MgZrZn6 [P4/mmm] was studied in PET-OMat-S (machine-learned potential), where its volume equals 16.7 Å³ per atom.

VWTi2Si4 [Pmm2] was studied in DFT (r2SCAN), where its volume equals 14.3 Å³ per atom.

Mn2CoZn [P4mm] was studied in HSE12s (remark: doubtful), where its volume equals 16.4 Å³ per atom.

Within HISS, MgVO3 [Cmcm] (-3% uniaxial strain along [001]) is found to have a volume of 13.5 Å³ per atom. Measurements on unstrained MgVO3 (Cmmm) find a volume of 13.88 Å³/atom (diffraction).

LaHg3Al [I4mm] (-0.5% biaxial strain in the (001) plane) was studied in HSEsol, where its volume equals 23.2 Å³ per atom.

LaAg2Al2 [I4/mmm] was studied in DFT-PBEsol, where its volume equals 20.9 Å³ per atom.

dolomite-type SrMgC2O6 was studied in r²SCAN+D3(BJ), where its volume equals 11.3 Å³ per atom.

Within DFT-PBEsol, Zr2Ge [P4/nmm] is found to have a volume of 19.5 Å³ per atom.

Within PET-MAD-S 1.6 (machine-learned potential), AgBeAs [P63/mmc] is found to have a volume of 17.2 Å³ per atom.

Within DFT (r2SCAN), InFeF6 [P-1] (-1.5% uniaxial strain along [11-20]) is found to have a volume of 13.4 Å³ per atom.

PdAgO2 [Pmmm] (-2% biaxial strain in the (001) plane) was studied in DFT-PBEsol, where its volume equals 13.1 Å³ per atom.

Within DFT-PBEsol, ScAl4AgSe8 [R3m] is found to have a volume of 22.2 Å³ per atom.

hR24-tungsten triboride [R-3m] was studied in WC, where its volume equals 9.1 Å³ per atom.

Within DFT-PBEsol, KBe2BO3F2 [R32] (-1.5% biaxial strain in the (10-10) plane) is found to have a volume of 11.6 Å³ per atom. Measurements on unstrained KBe2BO3F2 (R32) find a volume of 11.78 Å³/atom (diffraction).

ZrIn3 [I4/mmm] (+1.2% biaxial strain in the (001) plane) was studied in hybrid DFT (HSE06), where its volume equals 22.7 Å³ per atom.

Ti6SnTe2 [P-62m] was studied in mBEEF, where its volume equals 18.6 Å³ per atom.

CuAl [P4/mmm] was studied in rVV10+SOC, where its volume equals 13.6 Å³ per atom. Measurements on CuAl (C2/m) find a volume of 14.03 Å³/atom (diffraction).

Cd2Hg2ZnS5 [I-4m2] (-0.5% biaxial strain in the (001) plane) was studied in hybrid DFT (HSE06), where its volume equals 24.4 Å³ per atom.

Within PET-OMat-S (machine-learned potential), Ba2Au [Amm2] is found to have a volume of 45.7 Å³ per atom.

ordered In0.5Ga0.5Br3 [C2] was studied in r²SCAN+D3(BJ), where its volume equals 29.6 Å³ per atom.

Within SevenNet-l3i5+D3(BJ) (machine-learned potential), KNa2LaI6 [R3] is found to have a volume of 41.3 Å³ per atom.

Ba4SeS2Te [Pmmm] was studied in BEEF-vdW, where its volume equals 37.7 Å³ per atom.

Within HSE12s, SrLaAu2P2 [P-3m1] (-3.6% uniaxial strain along [11-20]) is found to have a volume of 22.5 Å³ per atom.

AuPbAs [R3m] was studied in DFT (r2SCAN), where its volume equals 32.1 Å³ per atom.

MgAl2GeN4 [I-42m] was studied in DFT (r2SCAN), where its volume equals 11.0 Å³ per atom.

Within hybrid DFT (HSE06), TiMo2Al9 [Fmmm] is found to have a volume of 15.0 Å³ per atom.

alpha-SnS [Pnma] (+1% biaxial strain in the (100) plane) was studied in PET-OMat-S (machine-learned potential), where its volume equals 26.0 Å³ per atom. Experiment gives unstrained SnS (Pnma) a volume of 24.54 Å³/atom (diffraction).

MgZn2Se3 [I-4m2] (-2% biaxial strain in the (001) plane) was studied in DFT-PBEsol, where its volume equals 23.2 Å³ per atom.

Within PET-MAD-S 1.6 (machine-learned potential), ordered Ba0.25Sr0.75Cl2 [Pm-3m] is found to have a volume of 29.6 Å³ per atom.

LaTiAs [P4/nmm] was studied in hybrid DFT (HSE06), where its volume equals 22.5 Å³ per atom.

AlB2-type ScB2 [P6/mmm] was studied in r²SCAN+D3(BJ)-ATM, where its volume equals 10.0 Å³ per atom. When ScB2 (P6/mmm) is measured, the volume is 10.08 Å³/atom (diffraction).

As4Te3SeCl4 [P1] was studied in PET-OMat-S+D3(BJ) (machine-learned potential), where its volume equals 26.3 Å³ per atom.